Calculated properties

When the (11-20) facet of trigonal Ta2NbSiC4 [No. 156] (film thickness 6.6 Å) is calculated with HSE, the theoretical energy gap is 0.00 eV.
When the (10-10) facet of hexagonal CaHgSn [No. 186] (film thickness 4.2 Å) is calculated with HSE, the theoretical energy gap is 0.00 eV.
When the (110) facet of tetragonal lanthanum antimonide (LaSb) [No. 123] (film thickness 14.6 Å) is calculated with HSE, the theoretical energy gap is 0.00 eV. In experiments on bulk LaSb (NaCl type, Fm-3m), the band gap is 0 eV (a metal, no gap).
When the (110) facet of tetragonal MnCo4 [No. 87] (film thickness 11.6 Å) is calculated with HSE12, the theoretical energy gap is 0.00 eV.
When the (100) surface of Hf2CoSn [P21/m] (10.9 Å film) is calculated with HSE, the theoretical energy gap is 0.00 eV.
When the (311) facet of cubic IrSn2 [No. 225] (film thickness 7.7 Å) is calculated with HSE, the theoretical energy gap is 0.00 eV. Experiment gives bulk IrSn2 (Fm-3m) a band gap of 0 eV (a metal, no gap).
When Ga2AlBAs4 [Cm] is calculated with HISS, the theoretical energy gap is 1.51 eV.
When the (010) surface of InAlS2 [Ima2] (9.0 Å film) is calculated with LDA, the theoretical energy gap is 2.42 eV.
When Co2PdAu6 [C2/m] is calculated with HISS, the theoretical energy gap is 0.00 eV.
When the (10-10) facet of hexagonal Mn3Cu4Ge2 [No. 189] (film thickness 17.9 Å) is calculated with HISS, the theoretical energy gap is 0.00 eV.
We ran HSE on the (110) facet of tetragonal AgCu2Al [No. 99] (film thickness 10.9 Å) and found that its theoretical energy gap is 0.00 eV.
We ran OFR2 on the (101) facet of tetragonal TaPt4 [No. 87] (film thickness 13.3 Å) and found that its theoretical energy gap is 0.00 eV.
When monoclinic PtZn4Co4 [No. 8] is calculated with mBEEF, the theoretical energy gap is 0.00 eV.
We ran GGA-PBEsol on the (0001) facet of rhombohedral Ta2Co3Au2 [No. 166] (film thickness 6.6 Å) and found that its theoretical energy gap is 0.00 eV.
When tetragonal RuIr2Cu2Al4 [No. 119] is calculated with HSE, the theoretical energy gap is 0.00 eV.
We ran HISS on Cd3Zn2S2Te3 [Imm2] and found that its theoretical energy gap is 1.86 eV.
We ran HSE on the (100) facet of monoclinic La2PdZn [No. 11] (film thickness 11.1 Å) and found that its theoretical energy gap is 0.00 eV.
When orthorhombic Pt3In2Sb [No. 63] is calculated with r²SCAN, the theoretical energy gap is 0.00 eV.
We ran HSE on the (100) surface of Mg2HfO4 [C2/m] (21.1 Å film) and found that its theoretical energy gap is 5.56 eV.
When the (100) facet of tetragonal BaIn4Bi2 [No. 136] (film thickness 9.1 Å) is calculated with LDA, the theoretical energy gap is 0.00 eV.
We ran PBE0 on FeSi-type RuSi [P213] and found that its theoretical energy gap is 1.40 eV. Experimentally, it has a band gap of 0.26 eV (electrical transport).
When the (100) surface of FePt2Ni8 [C2/m] (12.3 Å film) is calculated with HISS, the theoretical energy gap is 0.00 eV.
When the (0001) surface of MgMn2F6 [R-3] (5.1 Å film) is calculated with HSE12, the theoretical energy gap is 6.17 eV.
We ran HSE on the (001) surface of Sr3ZnIn [Cmcm] (8.5 Å film) and found that its theoretical energy gap is 0.00 eV.
We ran GW (G0W0@PBE) on cubic thallium(I) chloride (TlCl) [No. 225] and found that its theoretical energy gap is 3.82 eV. In the lab, TlCl (CsCl structure, Pm-3m) shows a band gap of 3.25 eV (4.2 K, indirect, X6+ to R6-).
When the (100) surface of GaAl2N3 [C2/m] (6.2 Å film) is calculated with HSEsol, the theoretical energy gap is 2.75 eV. In experiments on GaAl2N3 (alloy, P63mc), the band gap is 4.87 eV (film, optical transmittance and reflectance).
We ran LDA on the (100) facet of tetragonal PbSn4S5 [No. 79] (film thickness 13.7 Å) (remark: doubtful: the cells may differ in a second way, such as a distortion that only some of them made, so their differences needn't come from the stated change) and found that its theoretical energy gap is 0.77 eV.
When the (11-20) surface of SrAu6Ge [R-3m] (13.7 Å film) is calculated with HSE, the theoretical energy gap is 0.00 eV.
We ran r²SCAN+SOC on the (001) surface of Y2CuTe [Cmcm] (8.7 Å film) and found that its theoretical energy gap is 0.00 eV.
We ran HISS on a two-dimensional crystal of monoclinic PbSnS2 [No. 14] (2-layer stack) and found that its theoretical energy gap is 2.02 eV. Experimentally, bulk PbSnS2 (Pnma) has an optical gap of 1.05 eV.
We ran GGA-PBEsol on Mg4La2PtAg [Amm2] and found that its theoretical energy gap is 0.00 eV.
We ran HSE06@PBE on a two-dimensional crystal of monoclinic In3GaSe2S2 [No. 6] (2-layer stack) and found that its theoretical energy gap is 1.92 eV.